Cu3Au-type PdCu3 by EAM (force field) → mean atomic volume 12.7 Å3/atom; vs experimental value: volume 12.56 Å³/atom (diffraction)
W6Mo (R-3), +1.5% biaxial strain in the (0001) plane by GFN1-xTB (tight binding) → mean atomic volume 17.6 Å3/atom
half-Heusler ZrNiSn (F-43m), -2% biaxial strain in the (001) plane by PBEsol → mean atomic volume 18.1 Å3/atom; vs experimental value: unstrained ZrNiSn (F-43m): volume 18.91 Å³/atom (diffraction)
rhombohedral Al7As4Sb3 (R3m), (0001) biaxial strain, ε = +0.5% by PBE → mean atomic volume 26.5 Å3/atom
cubic perovskite SnTiO3 by PBE+U → mean atomic volume 12.5 Å3/atom
HfTi3Si4 (Pm), +1.2% uniaxial strain along [001] by PBEsol → mean atomic volume 15.2 Å3/atom
monoclinic CoPd3GeSi3 (Pm) by PBE → mean atomic volume 14.5 Å3/atom
LaMnZn2 (P4/mmm) by PBEsol → mean atomic volume 18.4 Å3/atom
rock salt GaN (Fm-3m) by PBEsol → mean atomic volume 9.6 Å3/atom; vs experimental value: GaN (P63mc): volume 11.52 Å³/atom (diffraction)
cubic Li-Ti-Rh compound LiTiRh2 (Fm-3m) by PBEsol → mean atomic volume 13.1 Å3/atom
tetragonal GeHgSTe (P4/mmm) by PBEsol → mean atomic volume 23.7 Å3/atom
monoclinic Zn2As2O7 (C2/m), (010) biaxial strain, ε = +1.2% by PBE → mean atomic volume 12.6 Å3/atom; vs experimental value: unstrained Zn2As2O7 (C2/c): volume 12.13 Å³/atom (240 K, diffraction)
geikielite (MgTiO3) by SevenNet-l3i5 (machine-learned potential) → mean atomic volume 10.5 Å3/atom; vs experimental value: volume 10.25 Å³/atom (diffraction)
rhombohedral Cd4ZnSe4Te (R3m), uniaxially strained by +1% along [0001] by PBE → mean atomic volume 29.9 Å3/atom
Ce2YScO6 (P3m1), at 2 GPa by PBEsol → mean atomic volume 13.3 Å3/atom
Ni2NBr (P3m1), at 10 GPa by PBEsol → mean atomic volume 12.8 Å3/atom
trigonal magnesium zinc telluride MgZn2Te3 (P3m1), (11-20) biaxial strain, ε = -0.8% by PBEsol → mean atomic volume 29.4 Å3/atom
cubic Mn-Pt compound Mn3Pt (Pm-3m) by MACE-MPA-0 (machine-learned potential) (remark: not the ground state) → mean atomic volume 13.5 Å3/atom; vs experimental value: volume 14.08 Å³/atom (diffraction)
monoclinic SiO2 (C2), (001) biaxial strain, ε = +0.75% by BKS (force field) → mean atomic volume 17.8 Å3/atom; vs experimental value: unstrained SiO2 (P3121): volume 12.58 Å³/atom (diffraction)
tetragonal sodium palladium hydride Na2PdH2 (I4/mmm) by SevenNet-0 (machine-learned potential) → mean atomic volume 14.6 Å3/atom
cubic cadmium magnesium gallium oxide CdMgGa4O8 (F-43m), (001) biaxial strain, ε = +1% by GFN1-xTB (tight binding) → mean atomic volume 11.6 Å3/atom
trigonal Ga2InN2As (P3m1), P = 6 GPa by PBEsol → mean atomic volume 14.7 Å3/atom
W2Mo2Se3Te5 (Pm) by PBE+D3(BJ) → mean atomic volume 23.0 Å3/atom
orthorhombic Cd2ZnS2Se (Imm2) by PET-MAD-S 1.6 (machine-learned potential) → mean atomic volume 24.3 Å3/atom